DFT results

[MACE-MPA-0 (machine-learned potential)] Al₄N₃P [Cm]: heat of formation = -1.03 eV per atom
[PET-MAD-S 1.6 (machine-learned potential)] foordite (tin niobate), uniaxial [100] strain of -1.2%: cell volume per atom = 13.0 Å3/atom; vs lab value: unstrained SnNb2O6 (C2/c): volume = 12.87 Å³/atom (diffraction)
[MACE-MPA-0 (machine-learned potential)] NiY₃ [Cmcm] (remark: without LO-TO splitting): highest phonon wavenumber at q = 0 (without LO–TO splitting) = 151 cm⁻¹
[r²SCAN+D3(BJ)+SOC] 1T-titanium diselenide, under 0.5 GPa: D(E) averaged from about 0.2 eV below to about 0.2 eV above E_F = 0.234 states/eV per atom
[LDA] ZnMg₂PbTe₄ [Pmm2]: cell volume per atom = 34.1 Å3/atom
[rSCAN] PtFeBaO₆ [P3̄1c], ↑↓↑↓ spin stacking of (0001) planes (remark: doubtful): D(E) averaged from about 0.4 eV below to about 0.4 eV above E_F = 0.541 states/eV per atom
[MS0] MgAgAlSe3 [Cm], -3% uniaxial strain along [010], other dimensions held: theoretical energy gap = 1.47 eV
[r²SCAN+SOC] MnBa₂B₂O₆ [C2/m], ferromagnetic configuration (remark: doubtful): hole conductivity effective mass (directional harmonic mean) = 1.899 m_0
[CAM-B3LYP] TiAlAuSe₄ [I4̄], in the AgAlTiSe₄ lattice: theoretical minimum direct band gap = 4.656 eV, 50th-percentile optical transition energy = 7.626 eV
[PBEsol] Sn₄CuPt₃Ba₂ [P4̄m2] (remark: without LO-TO splitting): highest phonon wavenumber at q = 0 (without LO–TO splitting) = 176 cm⁻¹
[PBEsol+DMFT] CrLaCl₂F₄ [I4/mmm], under biaxial strain of +2% in the (001) plane: theoretical energy gap = 2.04 eV
[PBEsol] Ni₂OCl₂ [Fddd], in the Cu₂OCl₂ lattice: mean nearest-neighbour distance = 2.039 angstrom, average distance from the Ni site to its 2 nearest neighbors = 1.952 angstrom
[rev-vdW-DF2] Sn5Te6 [R-3m]: heat of formation = -0.27 eV per atom
[PET-OMat-S (machine-learned potential)] MnCrV₄ [P4/mmm], under biaxial strain of +1.2% in the (100) plane: energy difference ΔE with respect to the unstrained lattice = 4.028 meV/atom, ⟨σ_∥⟩ (tension positive) = 4.267 GPa
[rev-vdW-DF2] Bi₂Ga₂Se₅ [P3̄m1]: cell volume per atom = 25.4 Å3/atom
[HSE06] Cu₄Sc₃ [I4/mmm], under biaxial strain of +1.6% in the (001) plane: net magnetization = 0.14 μ_B/atom
[evGW0@PBEsol] Hg₃SnS₄ [P4̄3m], under biaxial strain of +2% in the (001) plane, other dimensions fixed: theoretical energy gap = 0.93 eV
[r2SCAN] InWBa₂O₆ [Fm3̄m], in the Ba₂WAlO₆ lattice: mean nearest-neighbour distance = 2.107 angstrom, average distance from the In site to its 6 nearest neighbors = 2.049 angstrom
[HLE16] C₆Cl₄BrNO [P2₁] (remark: doubtful): ⟨ε_∞⟩ = 2.873, polarization-averaged long-wavelength refractive index = 1.695
[PBEsol] Sn₄Cu₃Co [P3̄m1]: elastic modulus C33 = 161.5 GPa, elastic modulus C44 = 68.98 GPa, Poisson's ratio (Voigt–Reuss–Hill average) = 0.322, isotropic aggregate V_P = 4.343 km s⁻¹, S-wave velocity of the polycrystalline material = 2.226 km s⁻¹, θ_D from the mean sound velocity = 284.6 K
[PET-OMat-S (machine-learned potential)] Zn₅CoZr [P4/mmm]: cell volume per atom = 16.2 Å3/atom
[SCAN] B19 RhMo: D(E) averaged from about 0.2 eV below to about 0.2 eV above E_F = 0.747 states/eV per atom, mean Fermi speed = 5.315 10⁵ m/s
[HSE06] Bi₂NiSr₃O₉ [P3̄m1]: heat of formation = -1.65 eV per atom
[MACE-MPA-0 (machine-learned potential)] Cd₃SSeTe [Imm2] (remark: without LO-TO splitting): highest phonon wavenumber at q = 0 (without LO–TO splitting) = 229 cm⁻¹
[r2SCAN] RhIrMn₃Se₈ [Cm], under 4 GPa (remark: not the ground state): net magnetization = 0.81 μ_B/atom
[HSE06] AlNi₆Fe₅ [Immm], uniaxial [001] strain of -0.75%: D(E) averaged from about 0.4 eV below to about 0.4 eV above E_F = 0.283 states/eV per atom, degree of spin polarisation around E_F = -25.46 %, largest local magnetic moment (spin contribution) = 3.341 Bohr magnetons
[r²SCAN+SOC] C15 TaV2 [Fd-3m]: D(E) averaged from about 0.2 eV below to about 0.2 eV above E_F = 1.372 states/eV per atom
[MACE-MPA-0 (machine-learned potential)] Mg2GdCu [I4/mmm], on the lattice of Mg2GdAg: Hill shear modulus = 11.93 GPa, modulus of elasticity (Hill average) = 32.30 GPa, Poisson's ratio (Voigt–Reuss–Hill average) = 0.353, isotropic aggregate V_P = 3.257 km s⁻¹, S-wave velocity of the polycrystalline material = 1.551 km s⁻¹, θ_D from the mean sound velocity = 183.9 K
[PBEsol] ZnSnPb₂Te₄ [Pm]: lowest photon energy hν with α ≥ 10 μm⁻¹ = 1.424 eV, reflectance at 589 nm = 49.11 %, optical constant n at 589 nm = 4.254, extinction coefficient at 589 nm = 2.416, optical constant n at 193 nm = 1.044, extinction coefficient at 193 nm = 1.935
[r²SCAN+D3(BJ)] fcc xenon [Fm3̄m]: cell parameter a = 6.256 angstrom, mass per unit volume = 3.561 g/cm3, mean nearest-neighbour distance = 4.424 angstrom; vs lab value: a = 6.2 Å (fcc, 58 K), density = 3.77 g/cm³ (solid, solidified gas)
[PBEsol] MnFeCo6 [Pmmm] (remark: doubtful): mass per unit volume = 9.311 g/cm3, mean nearest-neighbour distance = 2.443 angstrom
[r2SCAN] CoIr₂Nb [Ama2]: θ_D from the mean sound velocity = 441.8 K